DFT results

Formula  Space group  Case  lab value  Method  Remark  Result
HgZn5S6  P3m1, No. 156  -  -  LDA (VWN)  -  electron band mass 0.12 m0
Sr2MgPb2O7  P-421m  -  -  PBEsol  -  mean atomic volume 17.3 Å³/atom
FeRhNiAl  Pmmm  on the lattice of FeRhPtAl  -  r²SCAN  -  density of states within about 0.2 eV of the Fermi energy 0.701 states/eV per atom; average band velocity magnitude at EF 3.056 10⁵ m/s; spin polarisation in the vicinity of the Fermi level -59.49 %; largest local magnetic moment (spin contribution) 3.255 Bohr magnetons
Cu2SnO4  I-42m, No. 121  -  -  r²SCAN  -  E_f -0.92 eV per atom
Li2VCrO4  C2/m  +1.5% uniaxial strain along [001]  -  PET-OMat-S (machine-learned potential)  -  mean atomic volume 9.4 Å³/atom
WC  F-43m, No. 216  -  WC (P-6m2): volume 10.38 Å³/atom (300 K, diffraction)  PBE  -  mean atomic volume 12.9 Å³/atom
BaBrI  F-43m, No. 216  at the lattice parameters of BaClI  -  PBE+D3  without LO-TO splitting  highest optical phonon frequency at Γ 103 cm⁻¹
ilmenite NiTiO3  R-3  -  ordered moment 2.25 μB (powder, for Ni, neutron diffraction)  PBE  -  largest local magnetic moment (spin contribution) 1.527 Bohr magnetons